Calculations on ScInN2 (space group No. 115) ((001) plane strained biaxially by -1%) with DFT-PBEsol yield a polycrystalline transverse sound velocity of 2.840 km/s and a Debye temperature from elastic constants of 389.2 K.
Calculations on La2PSe (space group No. 123) with PET-OMAD-S (machine-learned potential) yield a polycrystalline transverse sound velocity of 1.943 km/s and a Debye temperature from elastic constants of 216.4 K.
Calculations on Nb3W (space group Fm-3m) with PET-OMAD-S (machine-learned potential) yield a polycrystalline transverse sound velocity of 1.747 km/s and a Debye temperature from elastic constants of 229.2 K.
With DFT-PBEsol, we obtain for Mg4PbGe (space group No. 123) a polycrystalline transverse sound velocity of 2.693 km/s and a Debye temperature from elastic constants of 307.9 K.
With PET-OMAD-S (machine-learned potential), we obtain for SnSi3 (space group No. 115) a polycrystalline transverse sound velocity of 3.119 km/s and a Debye temperature from elastic constants of 363.1 K.
With DFT-PBEsol, we obtain for SiGe (space group Pmma) a polycrystalline transverse sound velocity of 3.784 km/s and a Debye temperature from elastic constants of 449.7 K.
With PET-OMAD-S (machine-learned potential), we obtain for Ba3Sr (space group No. 225) a polycrystalline transverse sound velocity of 1.199 km/s and a Debye temperature from elastic constants of 103.5 K.
Calculations on GaSb (uniaxially strained by +1.5% along [111]) with DFT-PBEsol yield a polycrystalline transverse sound velocity of 2.348 km/s and a Debye temperature from elastic constants of 253.1 K. When unstrained GaSb (F-43m) is measured, the transverse speed of sound is 2.52 km/s and the Debye temperature is 265 K.
With DFT-PBEsol, we obtain for K5Na3S4 (space group No. 215) a polycrystalline transverse sound velocity of 2.088 km/s and a Debye temperature from elastic constants of 226.1 K.
Calculations on Na3LiH4 (space group Pm-3m) with DFT-PBE yield a polycrystalline transverse sound velocity of 4.114 km/s and a Debye temperature from elastic constants of 575.2 K.
Calculations on GaBP2 (space group No. 160) (+5.4% shear deformation between [0001] and [1-100]) with DFT-PBEsol yield a polycrystalline transverse sound velocity of 4.484 km/s and a Debye temperature from elastic constants of 591.0 K.
Calculations on Be4Te3S (space group No. 215) with PET-OMAD-S (machine-learned potential) yield a polycrystalline transverse sound velocity of 2.983 km/s and a Debye temperature from elastic constants of 362.6 K.
Calculations on Li4IBr3 (space group No. 221) with DFT-PBEsol yield a polycrystalline transverse sound velocity of 2.143 km/s and a Debye temperature from elastic constants of 254.4 K.
With DFT-PBEsol, we obtain for ScAlN2 (space group No. 129) ((001) plane strained biaxially by +1.6%) a polycrystalline transverse sound velocity of 6.234 km/s and a Debye temperature from elastic constants of 946.9 K.
Calculations on MgZnSe2 (space group Cm) with PET-OMAD-S (machine-learned potential) yield a polycrystalline transverse sound velocity of 2.084 km/s and a Debye temperature from elastic constants of 241.0 K.
With DFT-PBEsol, we obtain for RbLi3I4 (space group No. 221) a polycrystalline transverse sound velocity of 1.532 km/s and a Debye temperature from elastic constants of 157.1 K.
Calculations on InBPSb (space group No. 160) with r2SCAN+rVV10 yield a polycrystalline transverse sound velocity of 3.031 km/s and a Debye temperature from elastic constants of 358.8 K.
Calculations on NaInO2 (space group No. 166) ((0001) plane strained biaxially by +3.6%) with DFT-PBEsol yield a polycrystalline transverse sound velocity of 3.063 km/s and a Debye temperature from elastic constants of 429.6 K.
With DFT-PBEsol, we obtain for InAl2N3 (space group No. 156) ((0001) plane strained biaxially by -1.5%) a polycrystalline transverse sound velocity of 4.149 km/s and a Debye temperature from elastic constants of 606.9 K.
Calculations on GaAlP2 (space group No. 115) ((001) plane strained biaxially by -1%) with DFT-PBEsol yield a polycrystalline transverse sound velocity of 3.872 km/s and a Debye temperature from elastic constants of 472.2 K.
With PET-OMAD-S (machine-learned potential), we obtain for Co2IrAl3 (space group P-3m1) a polycrystalline transverse sound velocity of 3.353 km/s and a Debye temperature from elastic constants of 485.1 K.
Calculations on Zn2SSe (space group No. 156) ((0001) plane strained biaxially by -0.8%) with DFT-PBEsol yield a polycrystalline transverse sound velocity of 2.503 km/s and a Debye temperature from elastic constants of 305.0 K.
Calculations on Cu3AlRh2O6 (space group C2/m) with DFT-PBEsol yield a polycrystalline transverse sound velocity of 2.898 km/s and a Debye temperature from elastic constants of 437.1 K.
Calculations on SrAlSiH (space group No. 156) ((0001) plane strained biaxially by -2.25%) with DFT-PBEsol yield a polycrystalline transverse sound velocity of 3.682 km/s and a Debye temperature from elastic constants of 463.8 K.
With DFT-PBEsol, we obtain for CuAg3Br4 (space group Pm-3m) a polycrystalline transverse sound velocity of 1.296 km/s and a Debye temperature from elastic constants of 156.3 K.
Calculations on Mg2Cd (space group No. 63) with PET-OMAD-S (machine-learned potential) yield a polycrystalline transverse sound velocity of 2.015 km/s and a Debye temperature from elastic constants of 244.0 K.
With DFT-PBEsol, we obtain for GaBAsSb (space group R3m) a polycrystalline transverse sound velocity of 3.202 km/s and a Debye temperature from elastic constants of 386.8 K.
With DFT-PBEsol, we obtain for Sr3CaF8 (space group No. 221) a polycrystalline transverse sound velocity of 2.941 km/s and a Debye temperature from elastic constants of 393.8 K.
With DFT-PBEsol, we obtain for YZn (space group R-3m) a polycrystalline transverse sound velocity of 2.393 km/s and a Debye temperature from elastic constants of 284.3 K. In the lab, YZn (Pm-3m) shows a Debye temperature of 307 K (from the elastic constants, on a single crystal).
With PET-OMAD-S (machine-learned potential), we obtain for Y3Cu2Au (space group No. 164) a polycrystalline transverse sound velocity of 2.048 km/s and a Debye temperature from elastic constants of 247.8 K.
With PET-OMAD-S (machine-learned potential), we obtain for CaPb3Te4 (space group No. 221) a polycrystalline transverse sound velocity of 1.691 km/s and a Debye temperature from elastic constants of 175.0 K.
Calculations on ZrNbC2 (space group No. 123) with DFT-PBEsol yield a polycrystalline transverse sound velocity of 5.171 km/s and a Debye temperature from elastic constants of 747.7 K.